Crystal  Space group  System  Method  Result  experiment
MgZn$_7$O$_8$  P3m1, #156  -  SevenNet-0 (machine-learned potential)  cell volume per atom 12 Å^3/atom  -
TiMo$_2$  I4/mmm, #139  -  DFT-PBEsol  E$_{form}$ -0.2 eV atom⁻¹  -
PtNi$_3$Al$_4$  P4/mmm, #123  +2.4% equibiaxial strain in (001), other strain components zero  DFT (LDA)  density of states at the Fermi level 0.411 states/eV per atom  -
PtPdFe$_2$  C2/m, #12  -  DFT-PBEsol  average Fe-site bond length (12 nearest neighbors) 2.665 Å  -
LiNi$_4$Au$_2$Cd  Pmmm, #47  -  DFT (LDA)  density ρ 12.00 g/cm^3; mean NN distance 2.571 Å; cell parameter a 2.755 Å; unit-cell parameter b 5.400 Å; unit-cell parameter c 6.961 Å; average Ni-site bond length (12 nearest neighbors) 2.641 Å  -
LaCuS2  P21/c  at 16 GPa  PET-OMat-S+D3(BJ) (machine-learned potential)  cell volume per atom 17 Å^3/atom  LaCuS2 (P21/c) at ambient pressure: volume = 20.86 Å³/atom (diffraction)
Na$_2$NCl  P$\bar{6}$m2, #187  -  DFT-PBEsol  E$_{form}$ -0.9 eV atom⁻¹  -
Mn$_2$SSe  C2/m, #12  -  mBJ  calculated energy band gap 1.2 eV  -